Computed values

chalcopyrite GaLiSe₂ / r2SCAN / volume 23.4 Å³ per atom; vs experiment: GaLiSe2 (Pna21): volume 22.98 Å³/atom (diffraction)
Al₇GaLa₈O₂₄ (space group Pm3̄m, cubic) / HSE06 / density 6.70 g/cm³ / energy above competing phases 13 meV/atom
Ba₃Si₂As₄ (space group C2/c, monoclinic) / G0W0@r2SCAN / theoretical band gap by G0W0 1.58 eV
Al₁₅TlAs₁₆S₄₈ (space group Cm, monoclinic) / optB86b-vdW / volume 21.7 Å³ per atom